CoSn2 [I4/mcm], (101) surface, 8.2 Å film by DFT (LDA) (remark: doubtful: it includes the strain energy of another functional's geometry) => surface energy 1.01 J m-2
PtNiSi2 [Pmn21], neutral Si-on-Pt antisite, 32-atom cell by DFT-PBE => density of states within about 0.4 eV of the Fermi energy 0.351 states/eV per atom
Fe3Mo [Fm-3m] by EAM (force field) => VRH shear modulus G 87.96 GPa, isotropic Young's modulus in the Voigt–Reuss–Hill (VRH) scheme 231.2 GPa, maximum zone-centre vibrational frequency of the computational cell 260.4 cm-1, enthalpy of mixing ΔH_mix with respect to pure Im3̄m molybdenum and Im3̄m iron -22.18 meV/atom, νH 0.314
rock-salt LiCl [Fm-3m] by DFT-PBE (remark: doubtful: it includes the strain energy of another functional's geometry) => ΔHf -1.84 eV per atom [experiment: formation enthalpy -406.78 kJ/mol]
GaSb-I by DFT-PBEsol (remark: doubtful: the gap is so narrow that the bands may be crossed or inverted) => calculated bandgap energy 0.07 eV [experiment: band gap 0.75 eV (zincblende, 300 K, direct)]
Hf₂IrPtSi₂ [Pmc2₁, no. 26], neutral silicon self-interstitial, 24-atom cell, from the pure elements by DFT-PBEsol => defect formation energy 4.08 eV
CoCu₂ [I4/mmm, no. 139] by DFT-PBEsol => density of states within about 0.2 eV of the Fermi energy 0.815 states/eV per atom, mean Fermi speed 3.573 10⁵ m/s, spin polarisation of the electronic states near the Fermi level -61.17 %, VRH shear modulus G 66.37 GPa, isotropic Young's modulus in the Voigt–Reuss–Hill (VRH) scheme 178.1 GPa, elastic tensor component C11 315.4 GPa
TaSi2 [P3212], Al substituting for Si, 1 in 18 by PET-MAD-S 1.6 (machine-learned potential) => ΔE_sub 0.13 eV
BiSbSe₂Te, sheet by vdW-DF-cx => EA 4.75 eV
ordered Cd₀.₂Hg₀.₈Te [I4̄m2, no. 119], (100) facet, 9.4 Å film by DFT-PBE => avg. NN distance rNN 2.814 Å, film thickness measured between the outermost atomic centers 7.592 Å, shortest interatomic distance 2.802 Å
Ta₅NbC₆ [C2/m, no. 12], (100) facet, 9.4 Å film by DFT (r2SCAN) (remark: doubtful: it includes the strain energy of another functional's geometry) => surface energy 3.40 J m-2
SrCu2Sb2 [P4/nmm], (100) surface, 4.5 Å film by DFT (r2SCAN) => WF 3.92 eV
TiTaRu₂ [P4/mmm, no. 123], neutral tantalum vacancy, 32-atom cell by DFT-PBE => mean radial displacement of the defect's first coordination shell (positive outward) -0.014 Å, greatest distance moved by any host atom 0.104 Å
InCrO₂Cl₂ [Pmm2, no. 25], substitutional zinc impurity at the chromium site, 1 in 4 by rev-vdW-DF2 => ΔE_sub 0.96 eV
LiTaO₃ [Cmcm, no. 63], (010) facet, 11.3 Å film by DFT-PBE => WF 5.20 eV
ordered K₀.₈Na₀.₂Cl [I4/m, no. 87], neutral potassium self-interstitial, 30-atom cell by DFT-PBEsol => greatest distance moved by any host atom 2.531 Å
HfGeTe₄ [Cmc2₁, no. 36], neutral tellurium vacancy (site 2 of 4), 36-atom cell, from the pure elements by r2SCAN+rVV10 (remark: doubtful: it includes the strain energy of another functional's geometry) => defect formation energy 0.48 eV
Ta₃Ge₂Si₄, (001) film, about 13 Å thick ({0001} on the underlying hexagonal axes), with Sn for the outermost Si by DFT (LDA) => calculated bandgap energy 0.00 eV
CuZnS₂ [Pmc2₁, no. 26], (010) facet, 13.0 Å film by PBE+D3 => WF 5.64 eV
2H-NbSe2 [P63/mmc] by PET-OMat-S (machine-learned potential) (remark: doubtful: it includes the strain energy of another functional's geometry) => ΔHf -0.83 eV per atom
ordered Zr₀.₅Ti₀.₅N [R3̄m, no. 166] by DFT-PBEsol (remark: doubtful: it includes the strain energy of another functional's geometry) => ΔHf -1.91 eV per atom
half-Heusler YPtSb, neutral antimony vacancy, 24-atom cell, from the pure elements by r2SCAN+SOC => defect formation energy 3.74 eV
thortveitite (Sc2Si2O7) [C2/m], (110) surface, 5.1 Å film by DFT-PBE => ionization potential (IP) 6.92 eV
defect chalcopyrite CdIn₂Se₄, neutral cadmium self-interstitial, 35-atom cell, from the pure elements by SevenNet-0 (machine-learned potential) => defect formation energy -0.72 eV
AlBN₂ [Cm, no. 8], (010) facet, 5.4 Å film by DFT-PBEsol => calculated Eg^dir 2.270 eV
HfZrO4 [Cmmm], (100) surface, 10.3 Å film by DFT (LDA) => EA 4.84 eV
chalcopyrite CuAlSe2 [I-42d] by PBE+D3(BJ) => ΔHf -0.53 eV per atom
ordered Ge₁.₅Si₁.₅N₄ [P6̄, no. 174], substitutional bismuth impurity at the germanium site, 1 in 6 by PET-OMat-S (machine-learned potential) => ΔE_sub 4.96 eV
InGa₂P₃ [Cm, no. 8], substitutional tin impurity at the phosphorus site (next to 3 Ga and 1 In), under -3.6% of biaxial strain in the (11-20) plane ({110} on the underlying cubic axes), 1 in 12 by PET-OMAD-S (machine-learned potential) => ΔE_sub 1.84 eV
ordered AlAs₀.₅Sb₀.₅ [R3m, no. 160], substitutional silicon impurity at the antimony site, 12.5% Si by DFT-PBEsol => unit-cell parameter a 4.147 Å, unit-cell parameter c 20.61 Å, doped-site bond distance d_avg, averaged over the 4 nearest neighbours 2.428 Å, volumetric strain based on volume per atom -1.754 %
Li₆ZnO₄ [P4₂/nmc, no. 137], substitutional aluminum impurity at the zinc site, 1 in 4 by PET-OMat-S (machine-learned potential) => ΔE_sub -2.56 eV
R-Nb₂O₅ [C2/m, no. 12], (110) facet, 7.3 Å film by HSE06@PBE => calculated Eg^dir 5.175 eV [experiment: bulk Nb2O5 (orthorhombic T-phase, Pbam): band gap 3.42 eV (powder, UV-vis spectroscopy)]